With r2SCAN+rVV10, we obtain for HfZr3Se8 in P-3m1 (remark: doubtful: it includes the strain energy of another functional's geometry) a formation energy per atom of -1.56 eV atom⁻¹. Calculations on Al5CuNiPt2 in No. 156 with GGA-PBE (remark: doubtful: it includes the strain energy of another functional's geometry) yield a formation energy per atom of -0.43 eV atom⁻¹. Calculations on a nanosheet of InN2P in No. 156 (1 layer) with PET-MAD-S 1.6 (machine-learned potential) (remark: doubtful: it includes the strain energy of another functional's geometry) yield a formation energy per atom of 0.27 eV atom⁻¹. Calculations on AlGa3O6 in R3 with GGA-PBEsol yield a formation energy per atom of -2.21 eV atom⁻¹. With r²SCAN, we obtain for Cu3Ni5 in I4/mmm (remark: doubtful: it includes the strain energy of another functional's geometry) a formation energy per atom of 0.07 eV atom⁻¹. With GGA-PBE, we obtain for O2Sn in No. 152 (remark: doubtful: it includes the strain energy of another functional's geometry) a formation energy per atom of -1.32 eV atom⁻¹. In experiments on O2Sn (P42/mnm), the formation enthalpy is -577.6 kJ/mol (298 K). With SCAN, we obtain for Rh2O3(II)-type In2O3 a formation energy per atom of -1.83 eV atom⁻¹. When In2O3 (Ia-3) is measured, the formation enthalpy is -221.3 kcal/mol, or -1.919 eV/atom (298 K). Calculations on CsIKNO8 in No. 119 with GGA-PBE (remark: doubtful) yield a formation energy per atom of -0.34 eV atom⁻¹. With LDA, we obtain for IrO4W in No. 14 (remark: doubtful: it includes the strain energy of another functional's geometry) a formation energy per atom of -1.67 eV atom⁻¹. With GGA-PBEsol, we obtain for O4TiV in No. 119 (remark: doubtful: it includes the strain energy of another functional's geometry) a formation energy per atom of -2.83 eV atom⁻¹. Calculations on CGeSi2 in No. 26 with PBE+D3 (remark: doubtful: it includes the strain energy of another functional's geometry) yield a formation energy per atom of 0.22 eV atom⁻¹. Calculations on a sheet of BiSbBr6 with PET-OMAD-S+D3(BJ) (machine-learned potential) yield a formation energy per atom of -0.83 eV atom⁻¹. Calculations on thenardite (Na2O4S) with MACE-MPA-0 (machine-learned potential) yield a formation energy per atom of -1.97 eV atom⁻¹. In experiments on it, the formation enthalpy is -1380 kJ/mol (298.15 K). With r2SCAN+D3(BJ)-ATM, we obtain for NaY2CuS4 in Cmcm a formation energy per atom of -1.96 eV atom⁻¹. Calculations on β-Sn3N4 in P63/m with GGA-PBEsol yield a formation energy per atom of 0.20 eV atom⁻¹. With WC, we obtain for GeO8SiTi2 in No. 71 a formation energy per atom of -2.69 eV atom⁻¹. Calculations on Au2Cl3Cs2I3 in No. 42 with SCAN (remark: doubtful: it includes the strain energy of another functional's geometry) yield a formation energy per atom of -1.11 eV atom⁻¹. With GGA-PBEsol, we obtain for InO3V in No. 148 a formation energy per atom of -1.76 eV atom⁻¹. Calculations on Co2GeZn in No. 225 with GGA-PBEsol yield a formation energy per atom of -0.20 eV atom⁻¹. With GGA-PBEsol, we obtain for B6Ba3Ge2O16 in No. 2 a formation energy per atom of -2.58 eV atom⁻¹. With r²SCAN, we obtain for Al2As4GaIn2Sb in No. 8 a formation energy per atom of -0.42 eV atom⁻¹. With SevenNet-0 (machine-learned potential), we obtain for Sb2Se2Sn2Te3 in No. 8 a formation energy per atom of -0.23 eV atom⁻¹. Calculations on beta-quartz GeO2 in P6222 with r²SCAN (remark: doubtful: it includes the strain energy of another functional's geometry) yield a formation energy per atom of -1.70 eV atom⁻¹. As measured, GeO2 (phase not stated) has a formation enthalpy of -538 kJ/mol (298 K). Calculations on a nanosheet of GaInSe2 in No. 164 (1 layer) with rev-vdW-DF2 yield a formation energy per atom of -0.45 eV atom⁻¹. With GGA-PBE, we obtain for NiAgIn4 in I422 a formation energy per atom of -0.03 eV atom⁻¹. With GGA-PBE, we obtain for TiSe in Pnma a formation energy per atom of -1.12 eV atom⁻¹. Experiment gives TiSe (phase not stated) a formation enthalpy of -222 kJ/mol (298.15 K, provisional value, uncertainty 42 kJ/mol, phase homogeneity range uncertain, calorimetry). With GGA-PBEsol, we obtain for NiFe in P-6m2 a formation energy per atom of 0.02 eV atom⁻¹. With PET-MAD-S 1.6 (machine-learned potential), we obtain for CdHgS2 in No. 160 a formation energy per atom of -0.53 eV atom⁻¹. With r²SCAN, we obtain for Co4Fe3 in No. 107 (remark: doubtful: it includes the strain energy of another functional's geometry) a formation energy per atom of -0.13 eV atom⁻¹. With GGA-PBEsol, we obtain for CaCu5 in P6/mmm a formation energy per atom of -0.10 eV atom⁻¹. Calculations on C2Ca-II in No. 15 with GGA-PBEsol yield a formation energy per atom of 0.06 eV atom⁻¹. In experiments on C2Ca (C11, I4/mmm), the formation enthalpy is -59.8 kJ/mol (298 K). With LDA, we obtain for B27 SiTi (remark: doubtful: it includes the strain energy of another functional's geometry) a formation energy per atom of -0.84 eV atom⁻¹. In the lab, it shows a formation enthalpy of -145 kJ/mol (direct reaction calorimetry).